r2SCAN gives monoclinic cadmium zinc telluride (Cd3Zn2Te5) (Cm) a calculated smallest direct gap of 1.415 eV. When Zn0.40Cd0.60Te (alloy, F-43m) is measured, the band gap is 1.84 eV (film, 4.5 K, exciton photoluminescence plus binding energy).
CAM-B3LYP predicts that LiAg2BiCl6 (R3) has a calculated smallest direct gap of 7.337 eV.
HSE06+D3(BJ) gives trigonal Sb4S3Se2Te (P3m1) a calculated smallest direct gap of 0.716 eV.
HSE06 predicts that orthorhombic calcium platinum oxide (Ca2PtO4) (Cmmm) (under 12 GPa pressure) has a calculated smallest direct gap of 3.480 eV.
HSE06+D3 predicts that trigonal ZrP2O6H2 (P-3m1) (under biaxial strain of -0.8% in the (0001) plane) has a calculated smallest direct gap of 6.279 eV, an energy relative to the unstrained cell of 1.189 meV/atom and a mean in-plane stress, positive in tension of -1.669 GPa.
HSE06 gives trigonal In3Al2BP6 (P3m1) (under 6 GPa pressure) a calculated smallest direct gap of 0.650 eV.
HSE06 gives Ba2GaO3Br (P4/nmm) a calculated smallest direct gap of 3.491 eV and a hole mass (harmonic mean over directions) of 1.782 m_e.
HSE06 predicts that tetragonal zirconium tin sulfide (ZrSnS4) (P-4m2) ([001] axis strained uniaxially by -2%) has a calculated smallest direct gap of 1.868 eV, an energy relative to the unstrained cell of 1.531 meV/atom and a uniaxial stress, positive in tension of -0.974 GPa.
HSE06+D3 gives triclinic C16H4Cl4N4 (P-1) (under 6 GPa pressure) a calculated smallest direct gap of 2.225 eV.
SCAN0 gives triclinic C7H7NO3S (P-1) (under 6 GPa pressure) a calculated smallest direct gap of 3.577 eV.
rev-vdW-DF2 gives tetragonal sodium lanthanum titanium oxide (NaLaTi2O6) (P4/mmm) (under biaxial strain of +1% in the (100) plane) a calculated smallest direct gap of 2.126 eV.
rev-vdW-DF2 predicts that trigonal hafnium platinum selenide (Hf3PtSe8) (P-3m1) has a calculated smallest direct gap of 0.984 eV.